InAl4PAs4 in R3m, +3% biaxial strain in the (0001) plane by HSE06 hybrid DFT => calculated band gap 1.72 eV
scandium titanium nitride ScTi<sub>2</sub>N<sub>3</sub> in Immm by BEEF-vdW => calculated band gap 0.00 eV
potassium calcium arsenide KCaAs in P4/nmm, at the lattice parameters of KCaP by HSE06 hybrid DFT => calculated band gap 2.35 eV
potassium hexafluoroaurate in R-3 by RS-DDH => calculated band gap 6.53 eV
AlN in Fm-3m by HSE06 hybrid DFT => calculated band gap 6.12 eV [expt.: AlN (phase not stated): band gap = 6.2 eV (extrapolated to 0 K, Varshni fit)]
CsLiZnO2 in I-4m2 by ωB97X => calculated band gap 9.08 eV
intermetallic AgCu<sub>2</sub>Al in P-6m2 by mBEEF => calculated band gap 0.00 eV
Ag<sub>4</sub>Li<sub>4</sub>Se<sub>3</sub>S in Cm by M06 => calculated band gap 2.50 eV
normal spinel magnesium orthostannate by HSE06 hybrid DFT => calculated band gap 3.75 eV
NaAgCdSnS4 in I-4 by DD-r2SCANH+SOC => calculated band gap 2.54 eV
1T-hafnium diselenide by vdW-DF3-opt1 => calculated band gap 0.40 eV [expt.: band gap = 1.13 eV]
Ag<sub>3</sub>H<sub>2</sub>F in I4/mmm by r2SCAN meta-GGA => calculated band gap 1.04 eV
intermetallic SrPdAu<sub>4</sub> in Amm2 by WC => calculated band gap 0.00 eV
intermetallic AuAg in P4/nmm by HSE06 hybrid DFT => calculated band gap 0.00 eV
bcc barium metal, under biaxial strain of +3% in the (001) plane, other dimensions fixed by DFT-LDA => calculated band gap 0.00 eV [expt.: unstrained Ba (bcc, Im-3m): band gap = 0 eV (a metal, no gap)]
hafnium niobium vanadium sulfide Hf<sub>2</sub>NbV<sub>5</sub>S<sub>12</sub> in P1, (001) in-plane biaxial strain of +3.6% by HSE06 hybrid DFT => calculated band gap 1.33 eV
potassium phosphide in P6<sub>3</sub>/mmc, (0001) in-plane biaxial strain of +2.4% by HSE06 hybrid DFT => calculated band gap 0.76 eV
Ba<sub>2</sub>SeTe in P4/mmm by DFT (PBEsol) => calculated band gap 1.58 eV
YSbO<sub>2</sub>S in P3m1 by HSE06 hybrid DFT => calculated band gap 2.76 eV
bismuth tetroxide in C2/c, ε_[100] = -1.6%, uniaxial by DD-RSH-CAM => calculated band gap 2.90 eV [expt.: unstrained BiO2 (C2/c): optical gap = 2.0 eV (at an unstated temperature)]
Ge<sub>3</sub>Se<sub>2</sub>Te in P2<sub>1</sub>/m by GW (G₀W₀@r2SCAN) => calculated band gap 0.50 eV
indium gallium nitride In<sub>3</sub>GaN<sub>4</sub> in P-43m by HSE06 hybrid DFT => calculated band gap 0.96 eV
barium radium strontium sulfide BaRaSr<sub>4</sub>S<sub>6</sub> in C2/m by HSE06 hybrid DFT => calculated band gap 3.27 eV
rubidium hydrogen sulfide in R3m, at the lattice parameters of CsHS by r2SCAN meta-GGA => calculated band gap 3.34 eV
zinc tantalum boride ZnTa<sub>3</sub>B<sub>8</sub> in P6/mmm by r2SCAN meta-GGA => calculated band gap 0.00 eV
Si<sub>7</sub>Ge<sub>9</sub> in P3m1, ε_[0001] = +2.4%, uniaxial by HISS => calculated band gap 0.90 eV
Bi<sub>2</sub>Se<sub>2</sub>Te in R3m by B1WC => calculated band gap 0.86 eV [expt.: Bi2Se2Te (alloy, R-3m): band gap = 0.25 eV (ARPES at 10-80 K)]
iron diboride in Pnma, under 15 GPa pressure by LMBJ => calculated band gap 0.51 eV
scandium gallium nitride Sc<sub>2</sub>GaN<sub>3</sub> in I4/mmm, under 3 GPa pressure by HSE06 hybrid DFT => calculated band gap 1.48 eV
Be2Al2Si2P5N in P1, -1.2% uniaxial strain along [100] by r2SCAN meta-GGA => calculated band gap 1.14 eV
intermetallic Ni<sub>2</sub>CuSn in I4/mmm, (001) in-plane biaxial strain of -1% by r2SCAN+rVV10 => calculated band gap 0.00 eV
BiMoN3 in Cmcm, on the lattice of YMoN3 by HSE06 hybrid DFT => calculated band gap 1.02 eV